First-principles data

1. tetragonal SnF2 (tin(II) fluoride) (P4_2/mnm, No. 136): r²SCAN with independent particles and HSE06's gap, where absorption reaches 1 per μm (remark: by direct transitions alone, 0.24 eV above the indirect gap) threshold energy hν for an absorption coefficient of 1 per micron 3.75 eV
2. tetragonal HfSnN2 (P4/nmm, No. 129): HSE average volume per atom 15.3 Å³/atom
3. cubic MgRh2Ga (Fm-3m, No. 225): r²SCAN formation energy -0.73 eV per atom
4. ZrCoBi (F-43m): r²SCAN, of the electrons alone refractive index 4.318, refractive index anisotropy (Δn) 0.000
5. ScRhGe2 (Pbam), wavelength: 800, thickness: 10: r²SCAN solar absorptivity of a planar surface 47 %, light transmittance τv of a layer of thickness 10 nm under daylight illumination 24 %, width of the photon-energy interval showing hyperbolic behaviour 0.00 eV, polarization-dependent reflectance difference (800 nm) 4 points
6. trigonal MgCd2Sb2 (P-3m1, No. 164): r²SCAN+rVV10 total magnetic moment per atom 0.00 Bohr magnetons per atom
7. KAu(IO3)4 (C2): r²SCAN electronic contribution to the dielectric constant from r2SCAN 4.01
8. orthorhombic MgCuGa2 (Cmcm, No. 63): r²SCAN, from the optical spectrum free-carrier plasma energy 6.38 eV
9. monoclinic KC2O3F3 (Pm, No. 6): r²SCAN mass density 2.02 g/cm³, energy above the lowest-energy combination of other phases 24 meV atom⁻¹, E_coh 4.87 eV per atom
10. orthorhombic CsCu12Se12 (Fmmm, No. 69): r²SCAN+rVV10, for the best-conducting or the mean polarisation lowest plasmon energy (best-conducting or mean polarization) 2.08 eV
11. orthorhombic PbBiO2I (lead bismuth oxyiodide) (Cmcm, No. 63): r²SCAN with spin-orbit coupling valence-band-edge spin splitting calculated with r²SCAN 0.000 meV, r2SCAN-calculated Rashba SOC parameter α of the VB edge 0.00 eV Å, CBM spin splitting (r2SCAN) 0.000 meV, CBM Rashba splitting parameter calculated with r²SCAN 0.00 eV Å, r2SCAN VBM valley splitting 0.000 meV
12. tetragonal CsFeO2 (I-42d, No. 122): r²SCAN maximum magnetic moment on an individual atom 3.48 μB, saturation magnetic polarisation Js 0.00 T, energy change from FM to the most stable non-FM ordering -488 meV per magnetic atom [experiment: CsFeO2 (Pbca): ordered moment = 3.9 μB (for Fe, neutron powder diffraction)]
13. cubic SrAu (Pm-3m, No. 221), pH: 7: a Pourbaix diagram (r²SCAN, with tabulated energies of ions and oxides) aqueous decomposition free energy ΔG_pbx at 1.23 V and pH 7 3.15 eV per atom, dissolved plus gaseous atom fraction on an O- and H-free basis (pH = 7, E = 1.23 V) 50 %, Pilling–Bedworth ratio for the O-containing solids formed at pH 7 and 1.23 V 0.0
14. rhombohedral Ac2PI (R-3m, No. 166): r²SCAN mass density 7.26 g/cm³, energy above the lowest-energy combination of other phases -7 meV atom⁻¹, E_coh 4.49 eV per atom, total DOS at the Fermi energy 0.36 per eV per atom
15. orthorhombic Sr2OI2 (Ibam, No. 72): r²SCAN+rVV10 pressure coefficient of the mean refractive index 21.28 10⁻³ per GPa, max. stress optical coefficient (SOC) 6.75 per TPa, maximum acousto-optic figure of merit M2 for longitudinal waves 24.1 10⁻¹⁵ s³/kg, largest Brillouin scattering figure of merit n⁷p²/ρv 252.6 10⁻⁹ m² s/kg
16. trigonal KSnAsS (P3m1, No. 156): r²SCAN average volume per atom 30.4 Å³/atom
17. orthorhombic Sr2ThTe4 (Cmmm, No. 65): r²SCAN formation energy -1.76 eV per atom
18. cubic NaRe2O6 (Fm-3m, No. 225): r²SCAN intrinsic resistivity at 300 K 5.1 uOhm cm
19. orthorhombic MgZrNi2Bi2 (Pmn2_1, No. 31): r²SCAN+rVV10 mass density 9.08 g/cm³, energy above the lowest-energy combination of other phases 17 meV atom⁻¹, E_coh 4.19 eV per atom, total DOS at the Fermi energy 0.00 per eV per atom
20. rhombohedral Li5Al6H4 (R-3m, No. 166): r²SCAN+rVV10 spin polarization of the current (negative for minority spin) 0.0 %, Fermi velocity (RMS average) 9.43 10⁵ m/s, minimum plasma energy ħω_p over all directions 0.53 eV, bulk resistivity times mean free path, ρ0λ 15.5 10⁻¹⁶ Ω m², resistivity times electron mean free path along the axis where the product is smallest 10.4 10⁻¹⁶ Ω m², product of bulk resistivity and mean free path along the least favourable axis 892.1 10⁻¹⁶ Ω m²
21. CrOBr2 (C2/m): r²SCAN+rVV10 (remark: the magnetic order is undecided) total magnetic moment per atom 0.00 Bohr magnetons per atom
22. orthorhombic ZrRh (Pnma, No. 62): r²SCAN formation energy -0.87 eV per atom
23. Cs2HgI2F2 (I4/mmm): r²SCAN+rVV10 energy above the lowest-energy combination of other phases -1 meV atom⁻¹
24. monoclinic HgGaBSe4 (Pc, No. 7): G₀W₀@r²SCAN lowest direct r2SCAN+G0W0 bandgap 2.39 eV, direct QP gap minus fundamental QP gap (G_0W_0 from r2SCAN) 0.00 eV